First-principles data

formula; space group; system; lab value; functional; remark; result
Pb3Ge2Si; P3m1; -; -; PBEsol+D3; -; D(E) averaged from about 0.2 eV below to about 0.2 eV above EF 0.155 states/eV per atom
HfZrC2; R-3m; (11-20) surface, 9.8 Å film; -; PBEsol; -; specific surface energy 3.73 J/m2
InGaSe2; R3m; 2D sheet, 3L; -; PBE+D3(BJ); -; cleaving energy 0.32 J/m2
BN; P-6m2; -; BN (hexagonal (layered), P63/mmc): smallest direct gap 6.42 eV (film, 300 K, photocurrent excitation spectroscopy); HSE03; doubtful: the step to a band edge, which was taken from another method's bands, may not hold here; calculated direct gap Eg,dir 5.587 eV
AuTl2; I4/mcm; -; -; PBEsol; -; formation enthalpy -0.02 eV/atom
SrMgSe2; P4/mmm; -; -; GLLB-SC; -; me* 0.20 m0
fcc copper(1 1 0); -; film thickness 6.3 Å; work function 4.5 eV (single crystal, (110) face, angle-resolved photoemission); PBEsol; -; work function 4.46 eV
strontium hydride(1 1 1); Fm-3m; film thickness 13.5 Å; -; PET-OMAD-S (machine-learned potential); -; specific surface energy 0.37 J/m2
InB3P2Sb2; R3m; (11-20) surface, 9.3 Å film; -; PBE+D3(BJ); doubtful: it includes the strain energy of another functional's geometry; specific surface energy 0.87 J/m2
HfTiO4; P2/c; -; HfTiO4 (orthorhombic, Pbcn): optical gap 3.42 eV (film, annealed, indirect allowed transition, XPS Hf:Ti 0.38:0.62, optical absorption); PBE; -; calculated E_gap 2.86 eV
TiAl4(0 0 1); Immm; film thickness 14.0 Å; -; WC; -; D(E) averaged from about 0.2 eV below to about 0.2 eV above EF 0.826 states/eV per atom
zinc-blende aluminum phosphide; -; neutral aluminum on the phosphorus site, supercell size: 32 atoms; undoped AlP (F-43m): band gap 2.45 eV (300 K); PBE; -; "calculated largest Eg near the Fermi energy 0.408 eV; calculated electronic gap between occupied and empty levels 0.000 eV"
TiSiGe; Fdd2; (100) surface, 3.7 Å film; -; PBEsol; -; work function 3.99 eV
Fe3Co2Al; P4/mmm; (110) surface, 3.9 Å film; -; r2SCAN; -; work function 4.74 eV
PdNiSi2; Pmc21; (010) surface, 5.8 Å film; -; PBEsol; -; work function 4.35 eV
Zr2Ga; I4/mcm; -; -; PBEsol; -; D(E) averaged from about 0.4 eV below to about 0.4 eV above EF 0.981 states/eV per atom